| Compound | Space group | Case | Theory | Remark | Highest Γ-point phonon frequency [cm^-1] | lab value |
|---|---|---|---|---|---|---|
| rhombohedral Hg₂Zn₃Se₄Te | R3m, #160 | - | PBEsol | without LO-TO splitting | 225 | - |
| TaNbAsBi | Pmm2 | - | HSE06 | without LO-TO splitting | 260 | - |
| Zn2HfO4 | Fd-3m | - | PET-MAD-S 1.6 (machine-learned potential) | without LO-TO splitting | 764 | - |
| triclinic Cu₃Nb₂O₈ | P-1, #2 | - | SevenNet-l3i5 (machine-learned potential) | not the ground state; without LO-TO splitting | 748 | highest zone-centre phonon 886 cm⁻¹ (powder, 295 K, Raman) |
| cubic RhPdCuAl | F-43m, #216 | +3% equibiaxial strain in (111) | PET-OMAD-S (machine-learned potential) | without LO-TO splitting | 309 | - |
| CuAl2-type FeGe₂ | - | -1.6% [001] uniaxial strain | PBEsol | without LO-TO splitting | 322 | - |
| tetragonal WMoPt₄ | P4/mmm, #123 | +1.6% [001] uniaxial strain | PBEsol | without LO-TO splitting | 232 | - |
| triclinic Ti₃CO₈ | P1, #1 | - | HSE06 | without LO-TO splitting | 1150 | - |
| orthorhombic BN | Fmm2, #42 | - | LDA | without LO-TO splitting | 1380 | BN (hexagonal layered (h-BN), P63/mmc): highest zone-centre phonon 1365 cm⁻¹ (powder, Raman spectroscopy) |
| tetragonal BiGaO₂S | P4mm, #99 | - | r2SCAN+D3(BJ) | without LO-TO splitting | 529 | - |
| palmierite-type Ba₃Nb₂O₈ | - | -2.4% equibiaxial strain in (0001) | r2SCAN | without LO-TO splitting | 862 | - |
| cubic LiTaPtCd | F-43m, #216 | - | PBEsol | without LO-TO splitting | 400 | - |
| tetragonal TiHfSb | I4/mmm, #139 | at the lattice parameters of TiTaSb | r2SCAN | without LO-TO splitting | 259 | - |
| CaSr3Zn2 | P4mm | - | SevenNet-0 (machine-learned potential) | without LO-TO splitting | 142 | - |
| Na2CdI4 | Cmmm | - | r2SCAN | without LO-TO splitting | 167 | - |
| tetragonal LaHfAs | P4/nmm, #129 | - | PBEsol | without LO-TO splitting | 189 | - |